At the DFT (PBEsol) level, a two-dimensional structure of gallium(II) selenide shows an E_vac − E_VBM of 5.84 eV.
According to r²SCAN+D3(BJ), indium sesquioxide (Pbcn) has a volume of 12.2 Å3/atom. In the lab, In2O3 (R-3c) shows a volume of 12.61 Å³/atom (diffraction).
According to DFT (PBEsol), the (010) surface of GeSiC (Imm2) (5.1 Å film) has a specific surface energy of 1.66 J/m^2.
At the DFT (PBE) level, BaMg₂Sb₂ (P3̄m1) shows an E_f of -0.77 eV atom⁻¹.
According to DFT (PBE), the (100) face of BaAl₄ (I4/mmm) (13.7 Å film) has a mean nearest-neighbor separation of 2.858 Å, a height difference between the highest and lowest nuclei in the film of 11.65 Å and a shortest interatomic distance d_min of 2.660 Å.
According to DFT (PBE), the (101) face of Zr₂Al (I4/mcm) (12.7 Å film) has a specific surface energy of 1.64 J/m^2.
According to DFT (PBEsol), Ge₃C (P6̄m2) has a softest optical mode frequency at q = 0 (negative if unstable) of 47.60 cm⁻¹.
At the DFT (PBEsol) level, the (110) face of CoTi (Pm3̄m) (8.3 Å film) (remark: doubtful) shows a specific surface energy of 1.98 J/m^2.
According to MACE-MPA-0 (machine-learned potential), Hf₂SiGeO₈ (Fmm2) has a Γ-point frequency of the computational cell's topmost phonon branch of 1001 cm⁻¹.
At the DFT-LDA level, MgZnO₂ (P3m1) shows a lattice parameter a of 3.227 Å and a unit cell dimension c of 15.26 Å.
According to vdW-DF, KLiBi₂O₆ (R32) (remark: doubtful: the cell and its end members may not have kept one structure) has an enthalpy of mixing ΔH_mix from the R3̄c end members LiBiO₃ and KBiO₃ of 68.55 meV per atom.
According to r2SCAN meta-GGA, hafnium titanate (P2₁/c) (remark: doubtful: it includes the strain energy of another functional's geometry) has an E_f of -3.59 eV atom⁻¹. In the lab, HfTiO4 (orthorhombic alpha-PbO2 type, disordered, Pbcn) shows a formation enthalpy of -2034 kJ/mol, or -3.513 eV/atom (powder, 298 K, oxide-melt solution calorimetry with tabulated oxide enthalpies).